- hexagonal Hf3IrAu2Al3 [P-62m], compare: elements: BEEF-vdW BEEF-vdW formation energy -0.665 eV atom⁻¹, BEEF-vdW ensemble spread in E_form 0.158 eV atom⁻¹
- Ba2BiBr [R-3m]: r2SCAN+rVV10 CBM effective mass 0.41 mₑ
- wurtzite boron nitride: r2SCAN+D4 static dielectric constant κ 7; vs lab value: BN (phase not stated): static permittivity = 7.1 (298 K, from infrared measurement)
- monoclinic Lu(H2PO2)3 [C2/m]: DFT (r2SCAN) volume per atom 13 Å³ per atom
- orthorhombic Tl2SnF4 [Fmm2]: G0W0 with spin-orbit coupling computed bandgap energy 3.9 eV
- rhombohedral SnAs2Te3I2 [R-3m]: r2SCAN+rVV10 with independent particles and HSE06's gap, at long wavelengths long-wavelength birefringence in the independent-particle approximation 0.762, index of refraction n(λ → ∞) at the independent-particle level 4.93
- hexagonal Hf2Zr3Ir3H [P63/mcm]: a learned potential, Reuss's bound at 300 K, on a structure that the potential relaxed and DFT didn't Reuss-averaged bulk modulus B_R at room temperature (ML potential) 171.3 GPa
- trigonal KInMo2O8 [P-3m1], ISPIN = 1: DFT (r2SCAN) volume per atom 18 Å³ per atom; vs lab value: KInMo2O8 (Pnma): volume = 15.81 Å³/atom (diffraction)